Simulation summary

We ran r²SCAN on WMoN₂ in P3m1 (under an applied pressure of 4 GPa) and found that its calculated bandgap energy is 0.0 eV.
When Y₃AlN₄ in R-3m is calculated with SevenNet-0 (machine-learned potential), the C44 is 91.11 GPa.
When ZrMoCN in P3m1 (+3.38% shear, axes [11-20] and [1-100]) is calculated with SevenNet-l3i5 (machine-learned potential), the strain energy E_s is 3.588 meV atom⁻¹ and the shear stress is 2.866 GPa.
We ran HSE03 on W₂MoSi₆ in C222 (-1% (010) biaxial strain) (remark: doubtful: the gap is so narrow that the bands may be crossed or inverted) and found that its calculated minimum direct band gap is 0.757 eV.
When Sr2TaSnO6 in P4/mmm is calculated with RPBE (remark: doubtful: it includes the strain energy of another functional's geometry), the formation enthalpy is -2.3 eV atom⁻¹.
When Ta₂Ni₂Ga in P4/mbm is calculated with GGA-PBE, the magnetic moment is 0.0 μB/atom.
We ran GGA-PBE on CrVSe2Te2 in P-6m2 (-3% biaxial strain in the (0001) plane) and found that its density of states within about 0.2 eV of the Fermi energy is 0.446 states/eV per atom, its spin polarisation of the electronic states near the Fermi level is -29.85 % and its largest atomic spin magnetic moment is 0.744 Bohr magnetons.
When In2GaN3 in Imm2 is calculated with HSEsol, the calculated bandgap energy is 1.0 eV.
When CuAu-I ordered InGaAs₂ in P-4m2 is calculated with GGA-PBE (remark: without LO-TO splitting), the top zone-centre optical mode is 229 1/cm.
When MgZn5O6 in Cm (-0.8% biaxial strain in the (001) plane) is calculated with GGA-PBE, the distance from O to its farthest first-shell neighbor is 2.014 angstrom and the out-of-plane strain normal to (001) is 0.885 %.
When NbWS₄ in P-6m2 (+3% (0001) biaxial strain) is calculated with GFN1-xTB (tight binding), the average volume per atom is 18 Å^3/atom.
Experimentally, LiNbO3 (R3c) has a smallest direct gap of 3.9 eV (single crystal, 298 K, direct transition). We ran RPBE on LiNbO3 in C2/m and found that its calculated minimum direct band gap is 3.750 eV.
When Sr₂CuO₄ in I4/mmm (uniaxial strain ∥ [001]: +3%) is calculated with rSCAN (remark: doubtful), the density of states within about 0.2 eV of the Fermi energy is 0.268 states/eV per atom.
We ran GGA-PBE on Na₂CaNI in P4/mmm ([100] axis strained by +3%, remaining dimensions unchanged) and found that its mean nearest-neighbour distance is 2.641 angstrom, its shortest I–X distance (X in the first shell) is 3.430 angstrom and its distance from I to its farthest first-shell neighbor is 3.562 angstrom.
In the lab, CdSe (F-43m) shows a Young's modulus of 53 GPa (film, on GaSb (211)B substrate, nanoindentation). In the lab, CdSe (P63mc) shows a shear modulus of 15.29 GPa (polycrystal, 295 K, from pulse-echo speeds of sound). We ran PBE+D3(BJ) on zinc-blende CdSe and found that its Voigt–Reuss–Hill shear modulus is 13.66 GPa, its E_Hill is 37.57 GPa, its C11 is 60.27 GPa, its C12 is 45.47 GPa and its C44 is 20.56 GPa.
When OsSi (P213) is measured, the band gap is 0.34 eV (direct). When FeSi-type OsSi is calculated with r²SCAN, the calculated minimum direct band gap is 0.670 eV.
When a sheet of Ge2SSe (+1% uniaxial strain in its plane, at right angles to a shortest lattice vector) is calculated with CHGNet 0.3.0 (machine-learned potential) (remark: doubtful: it relaxed to a cell whose proportions differ from the given one's by over 8%; without LO-TO splitting), the top zone-centre optical mode is 227 1/cm.
We ran LDA on LaMnRuSi₂ in I-4m2 ([100] axis strained by +3%, remaining dimensions unchanged) and found that its magnetic moment is 0.5 μB/atom.
We ran HSE06 on SrPbCrNbO₆ in F-43m (-2.25% (001) biaxial strain) and found that its largest atomic spin magnetic moment is 2.808 Bohr magnetons.
We ran GGA-PBEsol on FeNiSn₂ in P6/mmm and found that its average volume per atom is 17 Å^3/atom.
In experiments on unstrained MgCO3 (R-3c), the highest zone-centre phonon is 1446 cm⁻¹ (single crystal, Raman). When magnesite (MgCO3) in R-3c (+1% biaxial strain in the (0001) plane) is calculated with GGA-PBE (remark: without LO-TO splitting), the top zone-centre optical mode is 1406 1/cm.
Experimentally, unstrained PbTeO3 (C2/c) has a volume of 17.46 Å³/atom (295 K, diffraction). When PbTeO3 in P21/m (+1% uniaxial strain along [010]) is calculated with SevenNet-0 (machine-learned potential), the average volume per atom is 18 Å^3/atom.
When FeCd₁₃ in C2/m ([010] axis strained by +3%, remaining dimensions unchanged) is calculated with GGA-PBEsol, the mean nearest-neighbour distance is 2.877 angstrom, the shortest Cd–X distance (X in the first shell) is 2.861 angstrom and the distance from Cd to its farthest first-shell neighbor is 3.647 angstrom.
When AgNaCl₂ in R-3m is calculated with GGA-PBEsol, the average volume per atom is 21 Å^3/atom.
When Mg4MnO5 in R-3m is calculated with PBEsol+U, the magnetic moment is 0.5 μB/atom.
We ran GGA-PBE on TaW₂Si₆ in C222 and found that its density of states within about 0.2 eV of the Fermi energy is 0.255 states/eV per atom.
When CdAs₂O₆ in P-31m (+3% (0001) biaxial strain) is calculated with GGA-PBEsol, the strain energy E_s is 23.45 meV atom⁻¹ and the ⟨σ_∥⟩ (tension positive) is 11.09 GPa.
When InVTe₄ in P2/m (+0.75% (001) biaxial strain) is calculated with PBE+D3(BJ), the average volume per atom is 27 Å^3/atom.
We ran GGA-PBEsol on GeSi₇ in Cm and found that its calculated bandgap energy is 0.4 eV.
When BaFe2P2Br2 in C2/m is calculated with PBEsol+U, the magnetic moment is 0.7 μB/atom.
We ran PBE+SOC on Hg2BiBr in P3m1 and found that its density of states within about 0.2 eV of the Fermi energy is 0.442 states/eV per atom and its mean magnitude of the group velocity on the Fermi surface is 3.919 10⁵ m/s.
When Ca₂MgPdZn in Imm2 is calculated with PET-OMat-S (machine-learned potential), the average volume per atom is 24 Å^3/atom.